First-principles data

MACE-MPA-0 (machine-learned potential) gives V2WSi6 (C222) (ε_[001] = -1%, uniaxial) a volume of 12.8 Å³ per atom. rVV10 gives C2N2Te (Cmce) (at p = 4.5 GPa) a volume of 17.6 Å³ per atom. PET-OMat-S (machine-learned potential) predicts that Ga3Al3N5P (Pmm2) (-1.5% uniaxial strain along [010]) has a volume of 12.4 Å³ per atom. rev-vdW-DF2 predicts that C16H10O4S10 (P-1) has a volume of 13.3 Å³ per atom. Experiment gives C16H10O4S10 (P-1) a volume of 13.41 Å³/atom (110 K, diffraction). r²SCAN gives Sn3S (Pmm2) (biaxial ε∥ = +3%, (001) plane) a volume of 28.1 Å³ per atom. r2SCAN+D3(BJ) predicts that C3Se2 (Cmce) has a volume of 22.7 Å³ per atom. HSE12s predicts that Pt6InAl (P4/mmm) has a volume of 15.3 Å³ per atom. LDA gives BeMnTe2 (I-42d) a volume of 24.1 Å³ per atom. PBEsol predicts that Zr2MnRh (Cmmm) has a volume of 16.4 Å³ per atom. PBEsol predicts that Ru2VO6 (P42/mnm) has a volume of 10.0 Å³ per atom. r²SCAN predicts that ScBi2SeS3Cl (Cm) (biaxial ε∥ = +1.5%, (001) plane) has a volume of 25.5 Å³ per atom. PBEsol gives Hf2Mn2Zn (Immm) a volume of 15.6 Å³ per atom. r²SCAN predicts that C24H56BiI9N4 (P-1) (remark: doubtful: the cell isn't fully relaxed) has a volume of 12.8 Å³ per atom. Measurements on C24H56BiI9N4 (P-1) find a volume of 12.49 Å³/atom (290 K, diffraction). PBEsol gives PdCuSb4 (P4/mmm) a volume of 23.2 Å³ per atom. HSE06 gives Mn2CoGe (F-43m) (remark: doubtful: the run may have ended in a false, metastable or unconverged electronic or spin state) a volume of 13.4 Å³ per atom. HSE06 gives Li2Ta2SeTe3 (P3m1) (at p = 1 GPa) a volume of 20.8 Å³ per atom. PET-OMAD-S (machine-learned potential) predicts that Sr2IrPt3In4 (P-4m2) (at 1.5 GPa) has a volume of 22.1 Å³ per atom. r2SCAN+D3(BJ) predicts that V2Se3SH2 (R3m) has a volume of 14.4 Å³ per atom. PET-OMat-S (machine-learned potential) gives Cd6ZnS2Se5 (R3m) (biaxial ε∥ = -1.2%, (0001) plane) a volume of 27.5 Å³ per atom. r²SCAN gives Al4PAs3 (Amm2) a volume of 22.2 Å³ per atom. r²SCAN predicts that TiPdNi4 (F-43m) (ε_[001] = -2.4%, uniaxial) has a volume of 11.8 Å³ per atom. PET-OMat-S (machine-learned potential) gives Ga5SiTe4 (I4/m) a volume of 27.3 Å³ per atom. optPBE-vdW predicts that 1T-zirconium ditelluride has a volume of 31.8 Å³ per atom. PBEsol predicts that InGaAl3Sb5 (R3m) (biaxial ε∥ = -3%, (0001) plane) has a volume of 28.9 Å³ per atom.